Simulation summary

Ba2ZrSnO6 in P4/mmm by HSE06@PBE -> calculated band gap Eg 4.6 eV; vs experiment: BaZr0.5Sn0.5O3 (alloy, Pm-3m): band gap = 4.2 eV (UV-vis diffuse reflectance at room temperature)
bismuth(III) selenide, 2D form, two layers, turned 180°, Se over Bi by PBE+D4 -> calculated band gap Eg 0.6 eV
NbWSe2S2 in P-6m2, 2 + 2 superlattice by PBE+D3(BJ) -> calculated band gap Eg 0.0 eV
Nb2MoWS2Se6 in Pm, 2 + 2 superlattice by rVV10 -> calculated band gap Eg 0.0 eV